Simulation summary

We ran DFT-LDA on Pb substituting for Al in Al2ZnTi5 in C2/m (1/8 substitution) and found that its D(E) averaged from about 0.4 eV below to about 0.4 eV above E_F is 1.038 states/eV per atom.
When a neutral Ca-site vacancy (site 1 of 3) in MgCa5S6 in C2/m (36-atom supercell) is calculated with r2SCAN+D3(BJ) (remark: doubtful: the moment doesn't fit the electron count, so bands are partly filled on this k-mesh), the total spin magnetic moment of the cell is 1.01 μB and the maximum atom-resolved spin moment is 0.142 μB.
When Zn2Rh2Sr(100) surface in I4/mmm (d_slab = 10.6 Å) is calculated with r2SCAN+D3(BJ)-ATM, the workfunction is 3.9 eV.
When Sb substituting for W in WBa2O5 in Pnma (1/4 substitution) is calculated with r2SCAN meta-GGA, the calculated largest eigenvalue gap in the neighborhood of the Fermi level is 2.969 eV and the calculated energy separation between the highest filled and lowest empty states is 0.000 eV. Experimentally, undoped WBa2O5 (Pnma) has a band gap of 3.9 eV (powder, UV-vis diffuse reflectance).
We ran AM05 on neutral Cr on the Ga site in GaCr4Nb in F-43m (24-atom cell, μ_i = μ_i(pure element)) (remark: doubtful: it includes the strain energy of another functional's geometry) and found that its E_form is 1.1 eV.
We ran HSE06 hybrid DFT on N substituting for C in CuRbC2 in P42/mmc (1/16 substitution) and found that its calculated largest eigenvalue gap in the neighborhood of the Fermi level is 2.813 eV and its calculated energy separation between the highest filled and lowest empty states is 0.000 eV.
We ran r2SCAN meta-GGA on a neutral Zn vacancy (14-fold site) in Ru4Zn2SnGe in P4/mmm (32-atom cell, from the pure elements) and found that its E_form is 2.0 eV.
When a neutral Ga-site vacancy (site 4 of 6) in Ga6InAs7 in R3m (42-atom supercell) is calculated with GGA-PBEsol (remark: doubtful: it relaxed to a cell whose proportions differ from the given one's by over 8%), the total spin magnetic moment of the cell is 0.835 μB and the maximum atom-resolved spin moment is 0.103 μB.